Simulation summary

r²SCAN gives Y7B3 (P63mc) a mean atomic volume of 23.6 Å^3/atom.
r²SCAN predicts that Rh3CuAl4 (P4/mmm) has a mean atomic volume of 13.1 Å^3/atom.
r²SCAN predicts that Ba2HfReN5 (P21/c) has a mean atomic volume of 17.4 Å^3/atom.
r²SCAN predicts that GeBO3 (Cm) has a mean atomic volume of 16.5 Å^3/atom.
r2SCAN+rVV10 gives Ga2MoSe6 (P1) a mean atomic volume of 24.8 Å^3/atom.
r2SCAN+U predicts that Ru2VO4F2 (P21/c) has a mean atomic volume of 10.8 Å^3/atom.
r²SCAN gives LiNi2O4 (Fd-3m) a mean atomic volume of 9.2 Å^3/atom.
r2SCAN+rVV10 gives CoTa2S6 (P21/m) a mean atomic volume of 18.7 Å^3/atom.
r²SCAN gives ScIn(BO3)2 (R-3) a mean atomic volume of 10.2 Å^3/atom.
r²SCAN predicts that ZnAl3O5 (C2/c) has a mean atomic volume of 9.2 Å^3/atom.
r2SCAN+rVV10 predicts that CoInIrS4 (Cm) has a mean atomic volume of 18.6 Å^3/atom.
r²SCAN predicts that ScIn2N3 (Cmc21) has a mean atomic volume of 15.2 Å^3/atom.
r2SCAN+U gives Cu5I2O12 (C2/m) a mean atomic volume of 12.3 Å^3/atom.
r²SCAN predicts that LaPd2Al3 (P6/mmm) has a mean atomic volume of 18.6 Å^3/atom. Measurements on LaPd2Al3 (P6/mmm) find a volume of 18.51 Å³/atom (diffraction).
r²SCAN gives Ba2BiSbO6 (Fm-3m) a mean atomic volume of 15.8 Å^3/atom. Measurements on it find a volume of 15.79 Å³/atom (diffraction).
r2SCAN+rVV10 gives Sn2O4Se (P-3m1) a mean atomic volume of 16.2 Å^3/atom.